First-principles data

Ba₂BiTaO₆ (space group No. 87) | DFT-HSE06 | calculated band gap: 3.8 eV [experimental value: Ba2BiTaO6 (R-3): band gap = 3.2 eV (film, 40 nm, optical absorption)]
PtAlSb (space group No. 216) | DFT-r2SCAN | volume per atom: 20 A^3/atom
ordered Cs₀.₅Na₀.₅FeO₂ (space group No. 20) | DFT-r2SCAN | net magnetization: 0.0 μB per atom
La5Tl2PbN (space group I4/mcm) | DFT-PBE | volume per atom: 32 A^3/atom
EuGaO₂Cl (space group No. 12) | DFT-r2SCAN | formation energy: -2.5 eV/atom
ReNiOs₂ (space group No. 63) | DFT-r2SCAN | mass density: 19.54 g/cm^3 | atomization energy per atom: 7.09 eV/atom | electronic DOS g(E_F): 0.71 per eV per atom
Ra₂SrWO₆ (space group No. 87) | TASK | calculated smallest vertical gap minus fundamental gap at the TASK level: 0.04 eV
Cs2PbBr4Cl2 (space group I4/mmm) | r²SCAN+rVV10 | formation energy: -1.4 eV/atom